Simulation summary

ordered In0.75Ga0.25Se0.75S0.25 (No. 156), (0001) in-plane biaxial strain of +3% by GW (G0W0 from PBE) (remark: doubtful: the gap is so narrow that the bands may be crossed or inverted) -> calculated smallest direct gap 0.079 eV
TiMoS5 (Pm) by PET-OMAD-S (machine-learned potential) -> lowest optical phonon at the zone centre (negative if imaginary) -38.21 cm⁻¹
AgLaO2 (No. 166) by r2SCAN -> mean electron effective mass 0.77 electron masses
CrAuS2 (No. 166) by PBEsol -> lattice constant a 3.450 Å, lattice constant c 21.29 Å, density 7.110 g/cm³, mean distance to the nearest neighbour 2.309 Å [expt.: a = 3.502, c = 21.531 Å (powder X-ray diffraction)]
InNi2ZrCd (No. 65), under uniaxial strain of +1% in the [001] direction by PBEsol -> density of states within about 0.2 eV of the Fermi level 0.616 states/eV per atom
4H-SiC, under uniaxial strain of +2% in the [0001] direction by PBE (remark: without LO-TO splitting) -> highest zone-center phonon frequency 865 cm⁻¹ [expt.: unstrained SiC (3-layer polytype, F-43m): highest zone-centre phonon 795 cm⁻¹ (Raman)]
ScCu3In2O6 (C2/m), -1.5% uniaxial strain along [100] by PBE -> longest distance from Cu to its first shell of neighbours 1.844 Å, mean transverse strain 0.638 %
chalcopyrite CdGeAs2, (001) in-plane biaxial strain of +1.5% by PBEsol -> volume 25.3 Å³ per atom
HgBiO2 (P4mm) by r2SCAN (remark: doubtful: it includes the strain energy of another functional's geometry) -> formation energy -0.59 eV per atom
SnCuIn2 (No. 225) by MACE-MPA-0 (machine-learned potential) -> formation energy 0.22 eV per atom
hexagonal CdTe (No. 186) by PET-OMat-S+D3(BJ) (machine-learned potential) (remark: without LO-TO splitting) -> highest zone-center phonon frequency 148 cm⁻¹ [expt.: CdTe (F-43m): highest zone-centre phonon 141 cm⁻¹ (Raman scattering)]
RuTiO4 (No. 14), (010) in-plane biaxial strain of +1% by LDA -> net magnetic moment 0.00 μB per atom
Co4Fe3 (No. 166) by LDA -> volume 9.6 Å³ per atom
Ruddlesden-Popper TiSr2O4, (100) in-plane biaxial strain of +0.75% by r2SCAN -> volume 13.7 Å³ per atom [expt.: unstrained TiSr2O4 (I4/mmm): volume 13.58 Å³/atom (diffraction)]
BiSb3Se2Te4 (No. 44), at p = 1 GPa by r2SCAN -> longest distance from Se to its first shell of neighbours 3.168 Å, change in volume -2.522 %
ordered GaTe0.375Se0.375S0.25 (No. 156) by HSE06@PBE -> calculated smallest direct gap 0.823 eV